DFT results

Calculations on Pt₂Pd₂Se (space group Cmcm) with DFT-r2SCAN yield an average volume per atom of 18 A^3/atom.
Calculations on hexagonal pentavanadium trisilicide with DFT-r2SCAN yield an average volume per atom of 13 A^3/atom. Experiment gives V5Si3 (I4/mcm) a volume of 13.21 Å³/atom (diffraction).
With DFT-r2SCAN, we obtain for Hg₂NaKF₆ (space group Pmc2₁) an average volume per atom of 16 A^3/atom.
With DFT-r2SCAN, we obtain for HgNaF₃ (space group R3c) an average volume per atom of 15 A^3/atom.